NaSrAs (P-62m): theory against experiment

Lattice constant a. In the lab it is 7.829 Å (diffraction). Calculations give 7.774 Å with DFT-PBEsol.

Lattice constant c. In the lab it is 4.585 Å (diffraction). Calculations give 4.556 Å with DFT-PBEsol.

Volume. Measurements give 27.04 Å³/atom (diffraction). Calculations give 26.69 Å³/atom with r2SCAN+rVV10, 27.13 Å³/atom with rev-vdW-DF2, 27.56 Å³/atom with DFT-PBE, 26.88 Å³/atom with AFQMC on the volume (with the RPA's size correction and r2SCAN+rVV10's curve), 27.04 Å³/atom with PET-MAD-S 1.6 (machine-learned potential), 26.4 Å³/atom with HSEsol, 27.4 Å³/atom with MACE-MPA-0 (machine-learned potential), 27.09 Å³/atom with DFT-HSE06, 26.5 Å³/atom with DFT-PBEsol and 27.05 Å³/atom with DFT-r2SCAN.